Calculated properties

Calculations on Sr₂SCl₂ (R-3m, #166) with r2SCANh yield a calculated energy gap of 4.87 eV.
Calculations on AgPt (P4/nmm, #129) with GGA-PBEsol yield an electronic DOS in a window of about ±0.2 eV centered on the Fermi energy of 0.875 states/eV per atom, a ⟨v_F⟩ of 4.047 10⁵ m/s, a Voigt–Reuss–Hill shear modulus of 60.12 GPa, a Young's modulus E in the Hill approximation of 162.9 GPa, a single-crystal elastic constant C11 of 315.3 GPa and a single-crystal elastic constant C12 of 104.7 GPa.
Calculations on Ba₅Bi₂O₂ (P4/mmm, #123) with GGA-PBEsol yield a heat of formation of -1.71 eV atom⁻¹.
With AM05, we obtain for YInGe₂O₇ (C2, #5) a direction-averaged hole mass m_h (harmonic mean) of 1.427 m₀.
Calculations on Sr₃InO (Pm-3m, #221) ((001) in-plane biaxial strain of -2%) with rev-vdW-DF2 yield a volume per atom of 27.6 Å3/atom.
Calculations on ordered HgSe₀.₅Te₀.₅ (P3m1, #156) (+0.75% [1-100] uniaxial strain) with GGA-PBEsol yield a volume per atom of 31.7 Å3/atom.
With MS-B86bl, we obtain for GdIr₂Ga₂ (I4/mmm, #139) (+2% [001] uniaxial strain) a volume per atom of 17.8 Å3/atom.
Calculations on CeCoGe3 (I4mm) with r2SCAN+SOC yield a volume per atom of 17.8 Å3/atom. Experiment gives CeCoGe3 (I4mm) a volume of 18.34 Å³/atom (diffraction).
Calculations on K₃Ag₃P₂ (R-3m, #166) with r²SCAN yield a heat of formation of -0.41 eV atom⁻¹.
With HSE, we obtain for LaNiO₂ (P4/mmm, #123) ((100) in-plane biaxial strain of -2%) a calculated energy gap of 0.00 eV.
With r2SCAN+SOC, we obtain for MoPt₂ (Immm, #71) a volume per atom of 15.1 Å3/atom. Measurements on it find a volume of 15.06 Å³/atom (diffraction).
Calculations on MnNi7 (Fm-3m) with GGA-PBEsol yield a heat of formation of -0.03 eV atom⁻¹.
With HSE, we obtain for SbAsO₄ (I4₁/a, #88) a calculated minimum direct energy gap of 3.753 eV.
Calculations on Rb₃BAs₂ (C2/c, #15) (at 4.5 gigapascals) with PBEsol0 yield a lowest optical phonon frequency at Γ (imaginary shown as negative) of 44.99 cm⁻¹.
Calculations on PtCu₅ (P2/m, #10) with N12 yield a calculated energy gap of 0.00 eV.
Calculations on BePbSb₂ (I-42d, #122) (ε_biax = +2% in the (100) plane, all other strains zero) with r2SCAN-L yield a calculated energy gap of 0.00 eV.